Computed values

1. monoclinic HfTiPtS6 (Cm, monoclinic): HSE06 calculated band gap 1.51 eV
2. trigonal Ir7Ni2 (P-31m, trigonal): PBEsol lattice constant a 4.636 Å, lattice constant c 6.470 Å, density 20.17 g/cm³, mean distance to the nearest neighbour 2.626 Å
3. cubic Au2Al3Zn (Pn-3m, cubic): HSE12s bulk modulus 105 GPa
4. monoclinic CdZn2HgSe3Te (Cc, monoclinic): vdW-DF-C09 (remark: doubtful: it includes the strain energy of another functional's geometry) energy relative to the Cm order with 67% unlike pairs 7.269 meV/atom
5. chalcopyrite CuBS2, (100) biaxial strain, ε = -0.8%: HSE06 volume 14.0 Å³/atom
6. C6H2B2Cl2Se4 (P-1), -3% biaxial strain in the (001) plane, other dimensions held: r2SCAN+D3(BJ) mean distance to the nearest neighbour 1.526 Å, shortest distance from Se to its first shell of neighbours 1.892 Å, longest distance from Se to its first shell of neighbours 1.925 Å
7. trigonal Zr2HfSn2Se10 (P3m1, trigonal): HSE03 calculated band gap 0.89 eV
8. rhombohedral BaPb2Nb2O8 (R3m, rhombohedral): OFR2 energy of formation -2.34 eV/atom
9. rhombohedral Ta2Fe3Co (R-3m, rhombohedral), parallel spins: LDA net moment 0.40 μB/atom
10. Cu2GaAlSe4 (Aem2): r2SCAN density 5.132 g/cm³, mean distance to the nearest neighbour 2.383 Å, lattice constant a 7.918 Å, lattice constant b 7.934 Å, lattice constant c 11.12 Å
11. orthorhombic LaZr2Al (Cmcm, orthorhombic): MACE-MPA-0 (machine-learned potential) (remark: doubtful: the cell is unstable against strain in DFT) bulk modulus 61 GPa
12. tetragonal Ba5As2OTe (P4/mmm, tetragonal): HSE06 energy of formation -1.70 eV/atom
13. monoclinic CaMg5InGa (C2/c, monoclinic), same cell size and shape as CaMg5AlGa: r2SCAN density of states within about 0.4 eV of the Fermi level 0.348 states/eV per atom
14. VNb (Pmm2): PBEsol bulk modulus 184 GPa; vs observed: VNb (alloy, Im-3m): bulk modulus 153.8 GPa (from elastic constants measured by in-situ neutron diffraction)
15. tetragonal Ti2Fe3Al (P4/mmm, tetragonal), uniaxial strain ∥ [001]: +3%, transverse dimensions constant: HSE06 density of states within about 0.2 eV of the Fermi level 0.344 states/eV per atom
16. orthorhombic PbTi2SnO6 (Amm2, orthorhombic), ε_[100] = -1.5%, uniaxial: r2SCAN (remark: doubtful) mean electron mass 1.30 m_e
17. Ba2NiN2 (I4/mmm): PBEsol largest spin moment on one atom 0.935 μB
18. tetragonal Na3MnCl5 (I4/mcm, tetragonal): HSE06 calculated band gap 4.82 eV
19. trigonal Mg2Zn4SeTe5 (P3m1, trigonal): PET-OMat-S (machine-learned potential) bulk modulus 39 GPa
20. trigonal CoPdAu2In (P3m1, trigonal), ε_[0001] = +2%, uniaxial: r2SCAN density of states within about 0.4 eV of the Fermi level 0.467 states/eV per atom, largest spin moment on one atom 2.130 μB, energy relative to the unstrained cell 2.151 meV/atom, uniaxial stress, positive in tension 1.517 GPa
21. orthorhombic V11Co (Immm, orthorhombic): PET-OMat-S (machine-learned potential) lowest optical phonon at the zone centre (negative if imaginary) 137.9 cm⁻¹
22. triclinic C26H18Se2 (P-1, triclinic): HSE06+D3 calculated band gap 2.70 eV
23. rhombohedral Li3NbS3Se (R3m, rhombohedral): DD-PBE0 calculated smallest direct gap 5.143 eV
24. monoclinic Fe2Pd2Ni3 (C2/m, monoclinic), (001) biaxial strain, ε = +0.8%: PET-OMat-S (machine-learned potential) volume 12.1 Å³/atom